Calculated properties

Within PET-OMat-S+D3(BJ) (machine-learned potential), Cs3Rb3TeSe5 in P31m (1 + 1 superlattice) is found to have an E_f of -0.9 eV atom⁻¹.

Within r2SCAN, TaSbRh₆ in P4/mmm, tetragonal (superlattice period 2 + 2) is found to have an E_f of -0.5 eV atom⁻¹.

NbVRu₃Ge₂ in R3m, rhombohedral (superlattice period 2 + 2) was studied in PBEsol, where its theoretical E_gap equals 0.0 eV.

Within WC, Ti₂Si in P4/nmm, tetragonal is found to have a mean density of states in a window of roughly ±0.4 eV centred on E_F of 0.903 states/eV per atom.

Within PBEsol, MnFeCo₂Si₂ in Pmc2₁, orthorhombic (superlattice period 1 + 1) is found to have a mean density of states in a window of roughly ±0.4 eV centred on E_F of 0.810 states/eV per atom, a spin polarization P close to the Fermi level of -25.41 % and a maximum site-projected spin moment of 2.666 μB.

Within PBEsol, ScIr₂Ge in I4/mmm, tetragonal is found to have a C33 of 317.9 GPa, a C44 of 85.92 GPa, a highest zone-center phonon frequency of the computed cell of 295.0 cm⁻¹ and a Poisson's ratio (Hill) of 0.338.

Within PET-MAD-S 1.6 (machine-learned potential), φ-AgIn₂ in I4/mcm, tetragonal is found to have an E_f of 0.0 eV atom⁻¹.

Within HSE06, Bi₂TaVO₈ in I4̄m2, tetragonal (superlattice period 1 + 1) is found to have an E_f of -2.1 eV atom⁻¹.

Hg3ZnSeSTe2 in P3m1 (1 + 1 superlattice) was studied in WC, where its reflectance at 589 nm equals 32.52 %, its RI at 589 nm equals 3.461, its extinction coefficient k at 589 nm equals 0.785, its RI at 193 nm equals 1.630 and its extinction coefficient k at 193 nm equals 2.048.

In2BPBi2 in I-4m2 was studied in PBEsol, where its mean density of states in a window of roughly ±0.4 eV centred on E_F equals 0.255 states/eV per atom.

Ti₃Sn in Pm3̄n, cubic was studied in MACE-MPA-0 (machine-learned potential), where its volume equals 18 Å³ per atom.

Within HSE06, FeCo2Ga in Fm-3m is found to have a mean density of states in a window of roughly ±0.4 eV centred on E_F of 0.528 states/eV per atom, a spin polarization P close to the Fermi level of -52.53 % and a maximum site-projected spin moment of 3.089 μB.

PtSe2 in Pa-3 was studied in PBEsol, where its volumetric mass density equals 10.13 g/cc, its mean nearest-neighbour distance equals 2.532 Å, its unit-cell parameter a equals 6.140 Å and its average nearest-neighbor distance around Pt (CN = 6) equals 2.532 Å. In experiments on PtSe2 (P-3m1), the density is 9.53 g/cm³.

Within r2SCAN, TaTiRu2 in Pmma (1 + 1 superlattice) is found to have an average nearest-neighbor distance around Ti (CN = 14) of 2.892 Å.

Within HSE06, wurtzite GaAs is found to have a volume of 23 Å³ per atom. As measured, GaAs (F-43m) has a volume of 22.59 Å³/atom (diffraction).

Within HSE06, Pb₂H₂O₂ClBr in P3m1, trigonal is found to have a median ħω of optical transitions of 7.192 eV.